Computed values

| Formula | Space group | Case | Functional | Remark | Result | measured |
|---|---|---|---|---|---|---|
| AgCuSn | I4mm | pressurized to 16 GPa | LAK | - | density of states within about 0.2 eV of the Fermi level 0.238 states/eV per atom; mean Fermi velocity 11.28 10⁵ m/s | - |
| VSnSe₄ | P2/m | -4.5% uniaxial strain parallel to [010] | rVV10 | - | density of states within about 0.4 eV of the Fermi level 0.528 states/eV per atom; largest spin moment on one atom 0.886 μB; uniaxial stress, positive in tension -3.629 GPa | - |
| 2H delafossite silver indium oxide | - | under biaxial strain of -1% in the (0001) plane | PET-OMAD-S+D3(BJ) (machine-learned potential) | without LO-TO splitting | top optical phonon 661 cm-1 | unstrained AgInO2 (3-layer polytype, R-3m): highest zone-centre phonon = 614 cm⁻¹ (powder, Raman) |
| MgCoO₂ | P3m1 | - | DFT-PBE | not the ground state | shear modulus (Hill average) 38.58 GPa; Young's modulus (Hill average) 104.9 GPa; elastic constant C11 186.0 GPa; elastic constant C12 107.9 GPa; elastic constant C13 90.17 GPa; elastic constant C33 179.4 GPa | - |
| potassium chromium disulfide | R3̄m | AFM, alternating (0001) planes | WC | - | largest spin moment on one atom 3.125 μB | KCrS2 (R-3m): ordered moment = 3.04 μB (for Cr, by neutron scattering) |
| corundum-type indium oxide | R3̄c | [11̄00]–[0001] shear strain: +1.5% | DFT (r2SCAN) | - | mean electron mass 0.19 m_e | unstrained In2O3 (Ia-3): electron mass = 0.3 m_e (crystalline) |
| cubic zirconia | Fm3̄m | - | DFT (LDA) | - | volume 10.5 Å³/atom | volume = 10.99 Å³/atom (diffraction) |
| InSbNP | P3m1 | - | PBE+D3(BJ) | - | computed smallest direct gap 0.289 eV | - |
| MgZnO₂ | Cm | -1.5% uniaxial strain parallel to [100] | DFT-PBE | - | longest distance from O to its first shell of neighbours 2.020 Å; mean transverse strain 0.471 % | - |
| MgPbO₂ | P4mm | pressurized to 3 GPa | PBE+U | - | volume 16.1 Å³/atom | - |
| HfSn₄S₁₀ | P3̄m1 | - | HSE06@PBE | - | computed band gap 1.92 eV | - |
| CrNbO₂S₂ | Cmmm | - | DFT-PBE | - | net moment 0.46 μB/atom | - |
| TaW | Cmme | +1% biaxial strain parallel to (100), zero out-of-plane strain | EAM (force field) | - | energy relative to the unstrained cell 5.704 meV/atom; mean in-plane stress, positive in tension 5.312 GPa | - |
| cuprous chromite | C2/m | - | DFT-PBEsol | - | volume 10.5 Å³/atom | CuCrO2 (R-3m): volume = 10.91 Å³/atom (diffraction) |
| Sr₃Zr₂SnO₉ | P4/mmm | - | DFT-PBEsol | - | hole mass (harmonic mean over directions) 1.454 m_e | - |
| MgSr₂TeO₆ | P4/mmm | pressurized to 4 GPa | DFT (r2SCAN) | - | volume 12.5 Å³/atom | - |
| SrSc2NbO6 | R32 | - | PET-OMat-S (machine-learned potential) | - | volume 13.2 Å³/atom | - |
| Ta₂ZrC₃ | I4/mmm | - | DFT-PBEsol | - | volume 11.5 Å³/atom | - |
| GaAl₃As₃Sb | Cm | - | PET-OMAD-S (machine-learned potential) | - | volume 24.2 Å³/atom | - |
| CdHgTe₂ | P3m1 | +1% uniaxial strain parallel to [112̄0] | Stillinger-Weber (force field) | - | volume 34.0 Å³/atom | - |
| Si₃C | R3m | pressurized to 5 GPa | GFN1-xTB (tight binding) | doubtful: it relaxed to a cell whose proportions differ from the given one's by over 8% | computed band gap 0.00 eV | - |
| CdPt₇ | Fm3̄m | in the GaPt₇ lattice | DFT-PBEsol | - | mean distance to the nearest neighbour 2.761 Å; mean distance from the Cd site to its 12 nearest neighbours 2.761 Å | - |
| BeGa2O4 | P21/m | +1.2% biaxial strain in the (001) plane | DFT-PBE | - | energy relative to the unstrained cell 2.163 meV/atom; mean in-plane stress, positive in tension 2.458 GPa | - |
| HfTi₃Se₈ | P4̄m2 | pressurized to 1 GPa | DFT-PBE | - | computed band gap 0.00 eV | - |